DFT results

At the revPBE level, a sheet of CoTe2 (cobalt telluride) (under an in-plane biaxial strain of +1%) shows a density of states within about 0.2 eV of the Fermi energy of 0.741 states/eV per atom.
At the LDA (VWN) level, B2 CoAl shows a density of states within about 0.2 eV of the Fermi energy of 0.412 states/eV per atom and an average electron speed at the Fermi level of 2.975 10⁵ m/s.
According to PBEsol+SOC, beta′-AgZn (No. 221) (-0.5% axial strain in the [111] direction) has a density of states within about 0.2 eV of the Fermi energy of 0.249 states/eV per atom and an average electron speed at the Fermi level of 13.94 10⁵ m/s.
According to DFT (PBEsol), NiPdGeSi (No. 6) (under biaxial strain of -2% in the (100) plane) has a density of states within about 0.2 eV of the Fermi energy of 0.262 states/eV per atom, a strain energy of 7.840 meV/atom and an avg. in-plane stress (+ = tension) of -4.053 GPa.
According to revPBE, HfAuGa (P-6m2) (+3% biaxial strain in the (0001) plane) has a density of states within about 0.2 eV of the Fermi energy of 0.465 states/eV per atom.
At the WC level, SiC (No. 187) shows a density of states within about 0.2 eV of the Fermi energy of 0.291 states/eV per atom and an average electron speed at the Fermi level of 10.68 10⁵ m/s.
According to DFT (r2SCAN), K5NI2 (No. 123) (remark: doubtful) has a density of states within about 0.2 eV of the Fermi energy of 0.095 states/eV per atom.
At the vdW-DF level, Ni2Ge (nickel germanide) (No. 194) shows a density of states within about 0.2 eV of the Fermi energy of 0.696 states/eV per atom.
According to DFT (PBEsol), intermetallic RhCu2Al3 (No. 42) (pressurized to 5 GPa) has a density of states within about 0.2 eV of the Fermi energy of 0.355 states/eV per atom.
According to DFT (PBEsol), FeCO3 (No. 167) (pressurized to 5 GPa) has a density of states within about 0.2 eV of the Fermi energy of 0.878 states/eV per atom, a spin polarization near the Fermi level of -100 % and a maximum site-projected spin moment of 3.576 μ_B. When FeCO3 (calcite type, R-3c) at ambient pressure is measured, the ordered moment is 5 μB (for Fe, neutron diffraction).
At the DFT (PBE) level, TiNbMo2N4 (Cm) (at 3 GPa) shows a density of states within about 0.2 eV of the Fermi energy of 0.464 states/eV per atom.
At the DFT (PBE) level, intermetallic PbIn (No. 166) (cell parameters taken from HgIn) shows a density of states within about 0.2 eV of the Fermi energy of 0.500 states/eV per atom and an average electron speed at the Fermi level of 12.50 10⁵ m/s.
At the PBE+D3(BJ) level, CuSe (P4/nmm) shows a density of states within about 0.2 eV of the Fermi energy of 0.680 states/eV per atom and a relative total energy (P63/mmc phase taken as zero) of 24.06 meV/atom.
At the rSCAN level, TiNbCN (P3m1) shows a density of states within about 0.2 eV of the Fermi energy of 0.537 states/eV per atom.
According to PBE+D3(BJ), VNbSe4 (P-6m2) has a density of states within about 0.2 eV of the Fermi energy of 0.591 states/eV per atom, a spin polarization near the Fermi level of -18.36 % and a maximum site-projected spin moment of 0.923 μ_B.
At the WC level, face-centered cubic Li shows a density of states within about 0.2 eV of the Fermi energy of 0.495 states/eV per atom, an average electron speed at the Fermi level of 7.990 10⁵ m/s, a directionally averaged bare plasma frequency of 6.659 eV and an orientationally averaged ρλ figure of merit of 9.380 10⁻¹⁶ Ω m². Measurements on Li (Im-3m) find a plasma energy of 6.4 eV (Drude fit to optical data).
According to DFT (r2SCAN), Mn3Fe3Sn2 (P4mm) has a density of states within about 0.2 eV of the Fermi energy of 0.563 states/eV per atom, a spin polarization near the Fermi level of -54.71 % and a maximum site-projected spin moment of 2.988 μ_B.
At the DFT (r2SCAN) level, Ti2ZrS3Se3 (P3m1) (+4.5% uniaxial strain along [1-100]) (remark: doubtful) shows a density of states within about 0.2 eV of the Fermi energy of 0.106 states/eV per atom.
At the DFT (r2SCAN) level, intermetallic IrRh2Sn (No. 139) shows a density of states within about 0.2 eV of the Fermi energy of 1.134 states/eV per atom and an average electron speed at the Fermi level of 2.282 10⁵ m/s.
According to PW91, ordered NiGe0.25Si0.75 (No. 146) (+1% (0001) biaxial strain, out-of-plane dimension fixed) has a density of states within about 0.2 eV of the Fermi energy of 0.366 states/eV per atom.
According to DFT (PBEsol), FeNiH4 (iron nickel hydride) (No. 65) has a density of states within about 0.2 eV of the Fermi energy of 0.629 states/eV per atom, a spin polarization near the Fermi level of -74.30 % and a maximum site-projected spin moment of 2.183 μ_B.
According to DFT (r2SCAN), Al (No. 225) (pressurized to 4.5 GPa) has a density of states within about 0.2 eV of the Fermi energy of 0.330 states/eV per atom, an average electron speed at the Fermi level of 15.52 10⁵ m/s and a melting temperature of 1394 K. In the lab, Al (Fm-3m) at ambient pressure shows a melting point of 660 °C, or 933 K (99% purity).
According to r2SCAN+rVV10, Cd2NF (No. 164) (cell parameters taken from Ca2NF) has a density of states within about 0.2 eV of the Fermi energy of 0.162 states/eV per atom and an average electron speed at the Fermi level of 1.968 10⁵ m/s.
At the DFT (PBE) level, intermetallic Ag3CuSn4 (No. 164) shows a density of states within about 0.2 eV of the Fermi energy of 0.383 states/eV per atom.